First-principles data

* TaMoPt$_2$ (space group No. 139): r2SCAN CIELAB lightness L* 82, CIE 1976 a* coordinate 0.00, color parameter b* 1, metric chroma C*$_{ab}$ 1
* Cr$_2$TiO$_5$ (space group No. 63): GW (G0W0 from r2SCAN) calculated minimum vertical gap between the valence and conduction bands 2.55 eV, calculated electronic band gap E$_g$ with SOC included 2.52 eV, magnitude of the valence-band-edge exchange splitting 2.53 eV, energy separation between the spin-up and spin-down conduction band minima 0.03 eV, quasiparticle weight at the valence band maximum 0.71, QP weight at the CBM 0.70
* NbRhIrIn (space group I-4m2): r2SCAN DOS at E$_F$ 0.35 per eV per atom
* CoGaAl$_2$ (space group No. 63): r2SCAN d$_{NN}$(Co–Al) 2.43 angstrom, d$_{NN}$(Co–Ga) 2.48 angstrom
* RbCo$_5$S$_8$ (space group No. 12): HSE06 calculated minimum vertical gap between the valence and conduction bands 1.65 eV, calculated electronic band gap E$_g$ with SOC included 1.26 eV
* K$_7$O$_2$I$_3$ (space group No. 65): r2SCAN+rVV10 mean atoms-in-molecules (AIM) basin volume for K 22.2 Å3, mean atoms-in-molecules (AIM) basin volume for O 21.1 Å3, mean atoms-in-molecules (AIM) basin volume for I 58.1 Å3
* SrMgAu$_2$Zn (space group No. 119): r2SCAN ε″ (interband, 0.5 eV) 57, ε″ (interband, 0.75 eV) 50, ε″ (interband, 1 eV) 54, ε″ (interband, 1.25 eV) 29, ε″ (interband, 1.5 eV) 22, ε″ (interband, 2 eV) 8.5
* Cu$_2$FeGeS$_4$ (space group No. 82): r2SCAN hole effective mass in the ab plane 2.6 m0, c-axis hole effective mass 1.9 m0
* La$_2$Au$_3$Ge$_5$ (space group No. 72): r2SCAN mean Bader charge on lanthanum atoms 1.63 e, mean Bader charge on gold atoms -0.93 e, mean Bader charge on germanium atoms -0.09 e
* MgAu$_5$In$_2$ (space group No. 139): r2SCAN first-neighbor distance r(Au–Au) 2.86 angstrom, d$_{NN}$(Mg–Au) 2.86 angstrom, d$_{NN}$(Au–In) 2.92 angstrom
* AgSn$_2$(PO$_4$)$_3$ (space group No. 148): r2SCAN number of 3p electrons per phosphorus atom in filled states 1.0, occupied P 3p band center relative to the valence band maximum -5.99 eV, number of 2p electrons per oxygen atom in filled states 5.1, occupied O 2p band center relative to the valence band maximum -3.70 eV
* FePtAu$_2$ (space group No. 99): r2SCAN reflectance dip wavelength 440 nm, reflectivity at the bottom of the spectral dip 54 %
* C$_{14}$H$_{18}$N$_2$O$_3$S (space group No. 2): r2SCAN+rVV10 mean atoms-in-molecules (AIM) basin volume for C 9.0 Å3, mean atoms-in-molecules (AIM) basin volume for H 6.4 Å3, mean atoms-in-molecules (AIM) basin volume for O 15.7 Å3, mean atoms-in-molecules (AIM) basin volume for N 13.0 Å3, mean atoms-in-molecules (AIM) basin volume for S 30.4 Å3
* cubic diamond (C): r2SCAN elastic modulus c$_{11}$ 1112 GPa, elastic modulus c$_{12}$ 120 GPa, elastic modulus c$_{44}$ 587 GPa; vs expt.: C11 = 1079 GPa (cubic, single crystal), C12 = 124 GPa (single crystal, 300 K), C44 = 576.8 GPa (diamond structure)
* CaP (space group No. 187): r2SCAN valence-band separation E$_{v1}$ − E$_{v2}$ 0.00 eV
* La$_3$PtO$_7$ (space group No. 63): r2SCAN magnetic moment on the platinum atom 0.31 μ_B